Computed values

Crystal; Space group; Case; Theory; Remark; Result; lab value
Co7Cu; R-3m; -; LDA; -; "mean density of states in a window of roughly ±0.4 eV centred on E_F 1.176 states/eV per atom; DOS spin polarization near E_F -53.38 %; largest on-site spin moment 1.597 μB"; -
Sc2TiPt9; P4/mmm; -; r2SCAN; -; mean density of states in a window of roughly ±0.4 eV centred on E_F 0.497 states/eV per atom; -
Ba5In2Sn; Fmmm; Sb at the Sn position (Sb_{Sn}), sublattice concentration 1/4; r2SCAN; -; "unit cell dimension a 12.72 angstrom; cell parameter along the b axis 12.72 angstrom; c-axis length 17.46 angstrom; ⟨d⟩ from the doped site to its 8 NNs 3.749 angstrom; volumetric strain based on volume per atom -0.685 %"; -
NiAu2Zn; P4/mmm; neutral antisite Au on the Zn sublattice (Au_{Zn}), 32 atoms/cell; HSE06; -; mean density of states in a window of roughly ±0.4 eV centred on E_F 0.262 states/eV per atom; -
Rb2AgCuBr4Cl2; I4/mmm; -; r2SCANh; -; calculated largest gap near E_F 2.554 eV; -
ScV2; I4/mmm; (101) slab, 9.0-Å-thick slab; LDA; -; work function φ 3.76 eV; -
MgPb4Se5; C2/m; (100) surface, 18.3 Å film; vdW-DF-C09; doubtful: it includes the strain energy of another functional's geometry; E_surf 0.63 J/m2; -
Ca2Ru2O7; Imma; Co substituting for Ru (site 1 of 2), 1 in 8; PBEsol; -; "unit cell dimension a 7.099 angstrom; cell parameter along the b axis 9.955 angstrom; c-axis length 7.325 angstrom; ⟨d⟩ from the doped site to its 6 NNs 1.880 angstrom; volumetric strain based on volume per atom -1.188 %"; -
Ba2GeO2S2; P21/m; (010) surface, 9.2 Å film; HSE06; -; "mean nearest-neighbour (NN) spacing 2.123 angstrom; geometric slab thickness excluding atomic radii 8.223 angstrom; minimum nearest-neighbour distance 1.754 angstrom"; -
Cd8SeTe7; Fmm2; -; HSE06; -; "calculated largest gap near E_F 1.457 eV; calculated E_LUMO − E_HOMO 1.457 eV"; -
MgMnAu2; P4/mmm; Zn substituting for Mg, 1 in 8; SevenNet-l3i5 (machine-learned potential); -; energy of substitution 0.49 eV; -
Ba2OsInO6; Fm-3m; neutral O vacancy, 40-atom cell; HSE06; "not the ground state; doubtful"; "calculated largest gap near E_F 1.242 eV; calculated E_LUMO − E_HOMO 1.242 eV; net spin magnetization integrated over the cell 8 μB; largest on-site spin moment 2.155 μB"; -
Mg2YSc3Pd6; I4mm; -; PBEsol; -; ΔH_f -0.82 eV/atom; -
CsBH4; F-43m; (110) surface, 12.8 Å film; HSE06; -; IP 7.06 eV; -
LaCuPdSb2; Cmme; Si at the Sb position (Si_{Sb}) (4-fold site), sublattice concentration 1/12; PBEsol; -; energy of substitution -0.07 eV; -
CaZnSO; Pmm2; -; HSE06@PBE; -; calculated electronic band gap 2.95 eV; CaZnSO (P63mc): optical gap 4.5 eV (the peak of the host exciton's band, not its onset, at 10 K, by luminescence excitation spectroscopy, on a powder)
CaAuBiSe3; P21/m; -; HSEsol; -; calculated electronic band gap 0.58 eV; -
copper(II) metasilicate (CuSiO3); Pmma; -; SOGGA; not the ground state; largest on-site spin moment 0.637 μB; -
Sb2STe2; P2/m; sheet, 2 layers; r2SCAN+D3(BJ); doubtful: differences from other cells or methods may come from unequal k-meshes, smearings or other settings; cleaving energy 0.31 J/m2; -
Ba2Pt4Ga3Sb; C222; -; HSE12s; -; mean density of states in a window of roughly ±0.4 eV centred on E_F 0.320 states/eV per atom; -
PdTe; R3m; (11-20) surface, 11.0 Å film; r2SCAN+rVV10; -; mean density of states in a window of roughly ±0.2 eV centred on E_F 0.417 states/eV per atom; -
HfAuIn; Cmcm; -; BLYP; -; mean density of states in a window of roughly ±0.4 eV centred on E_F 0.397 states/eV per atom; -
rock-salt scandium monophosphide; Fm-3m; -; r2SCAN; -; "longitudinal sound speed in the polycrystalline material 7.640 km/s; polycrystalline transverse sound velocity 4.565 km/s; θ_D from elastic constants 564.8 K"; -
CaTi2WO8; C2/m; -; PBEsol; -; compression modulus 83 GPa; -
SrMg2Cu2Sn2; R-3m; (10-11) slab, 11.5-Å-thick slab; TM; doubtful: it includes the strain energy of another functional's geometry; E_surf 1.32 J/m2; -
tetragonal BiOCl; P4/nmm; -; r2SCAN+D3(BJ); -; hole conductivity effective mass (directional harmonic mean) 1.047 m_0; -
K2TlAgH4; Imm2; -; PET-MAD-S 1.6 (machine-learned potential); -; compression modulus 23 GPa; -
Zn8S6TeSe; Pm; -; SevenNet-0 (machine-learned potential); -; compression modulus 64 GPa; -
Sc4Rh2CoPd; R-3m; (10-10) slab, 3.9-Å-thick slab; r2SCAN; -; E_surf 1.76 J/m2; -
YNi2Ga; P6_3/mmc; -; LDA; doubtful: it includes the strain energy of another functional's geometry; ΔH_f -0.57 eV/atom; -
Mg2Nb2O7; C2/m; (010) surface, 13.1 Å film; r2SCAN+rVV10; -; E_surf 0.91 J/m2; -
CaRhGa3; I4mm; Si at the Ga position (Si_{Ga}) (8-fold site), sublattice concentration 1/15; PBEsol; -; energy of substitution -0.20 eV; -